First-principles data

Formula & Symmetry & Case & experiment & Functional & Remark & Result \\
\hline
2H-molybdenum(IV) sulfide & - & neutral molybdenum vacancy defect, under +1% of biaxial strain in the (0001) plane, 24-atom cell & - & PBE+D3(BJ) & - & mean outward relaxation of the nearest neighbours around the defect -0.002 Å; greatest distance moved by any host atom 0.037 Å \\
tungsten mononitride (10$\bar{1}$0) surface & P6$_{3}$mc & 10.1 Å film & - & GGA-PBE & - & ⟨d$_{NN}$⟩ 1.998 Å; distance between the top and bottom atomic planes of the slab 8.770 Å; shortest interatomic distance 1.962 Å \\
I-AuBr & I41/amd & - & - & HSE & - & calculated bandgap 2.6 eV \\
rhombohedral elemental bismuth (11$\bar{2}$0) surface & - & 11.4 Å film & Bi (R-3m): work function = 4.22 eV (photoelectric) & r²SCAN+rVV10 & doubtful & work function 4.4 eV \\
CuPt-ordered GaP$_{0.5}$As$_{0.5}$ & - & neutral copper interstitial, 28-atom cell, from the pure elements & - & GGA-PBEsol & - & E$_{form}$ 2.0 eV \\
MnPdTe$_{2}$ (11$\bar{2}$0) surface & P$\bar{3}$m1 & 6.2 Å film & - & PW91 & - & net spin moment 0.8 μB per atom \\
Ba$_{2}$S$_{3}$ (110) surface & I4$_{1}$md & 4.3 Å film & - & HSE & - & conduction band minimum below the vacuum level 2.1 eV \\
C & - & P substituting for C in a sheet, 3.12% P & - & PBE+D3 & - & total spin magnetic moment of the cell 1 Bohr magnetons; largest single-site spin moment (m$_{max}$) 0.162 Bohr magnetons \\
RhCo$_{4}$Ni$_{2}$ (11$\bar{2}$0) surface & R3m & 3.8 Å film & - & GGA-PBE & - & γ$_{surf}$ 2.3 J/m2 \\
auricupride (Cu$_{3}$Au) & - & (111) facet, 4.4 Å film & - & PET-OMAD-S (machine-learned potential) & - & γ$_{surf}$ 1.4 J/m2 \\
Ta$_{2}$MoN$_{3}$ & R32 & - & - & GGA-PBEsol & - & compression modulus 367 GPa \\
β-elemental thallium & - & - & volume = 29.25 Å³/atom (diffraction) & MACE-MPA-0 (machine-learned potential) & - & average volume per atom 32 Å^3/atom \\
ordered Ga$_{0.25}$Al$_{0.75}$N & Pm & oxygen at the nitrogen position (site 2 of 4), 1 in 16 & - & GGA-PBEsol & - & substitution energy E$_{sub}$ -0.3 eV \\
lithium iron dioxide & R$\bar{3}$m & - & - & PET-OMat-S (machine-learned potential) & - & average volume per atom 9 Å^3/atom \\
MoAl$_{5}$ & P$\bar{1}$ & zinc at the aluminum position (next to 9 Al and 3 Mo), 1 in 30 & - & LDA & - & near-Fermi-level density of states (DOS, window half-width ≈ 0.4 eV) 0.215 states/eV per atom \\
TiCoCu$_{2}$ (110) surface & Pmmm & 8.7 Å film & - & GGA-PBEsol & doubtful & near-Fermi-level density of states (DOS, window half-width ≈ 0.2 eV) 0.926 states/eV per atom; spin polarization near the Fermi level -24.64 %; largest single-site spin moment (m$_{max}$) 0.967 Bohr magnetons \\
Ir$_{4}$NiPd$_{3}$Ge$_{3}$Si$_{5}$ & Pm & - & - & GGA-PBEsol & - & formation energy from the elements -0.6 eV/atom \\
cubic BAs & F-43m & (110) surface, 20.4 Å film & - & PBE+D3(BJ) & - & conduction band minimum below the vacuum level 4.7 eV \\
zirconium monosulfide & P4/nmm & tellurium at the sulfur position, 1 in 16 & - & LDA & - & unit-cell edge length a 3.585 Å; cell parameter along the c axis 5.437 Å; mean distance between the dopant and its 6 nearest neighbours 2.821 Å; volume change per atom 2.536 % \\
2H-stannic sulfide & - & sheet, 2 layers & SnS2 (P-3m1): ionisation energy = 6.44 eV (single crystal, 300 K, slight surface contamination, possible band bending, XPS) & HSE06@PBE & - & valence band maximum below the vacuum level 7.3 eV \\
Na6MnCl8 & Fm-3m & neutral Cl vacancy (6-fold site), 30-atom cell & - & GGA-PBEsol & - & largest single-site spin moment (m$_{max}$) 4.291 Bohr magnetons \\
β-trisilicon tetranitride (0001) surface & - & 7.3 Å film & Si3N4 (amorphous): electron affinity = 2 eV & PBE+D3(BJ) & - & conduction band minimum below the vacuum level 3.7 eV \\
platinum disulphide & P$\bar{3}$m1 & sheet, 3 layers & - & PET-OMat-S+D3(BJ) (machine-learned potential) & without LO-TO splitting & highest phonon wavenumber at q = 0 (without LO–TO splitting) 343 cm⁻¹ \\
TaVO4 & Cmmm & (100) surface, 13.1 Å film & - & GGA-PBEsol & - & ⟨d$_{NN}$⟩ 1.912 Å; distance between the top and bottom atomic planes of the slab 12.41 Å; shortest interatomic distance 1.783 Å \\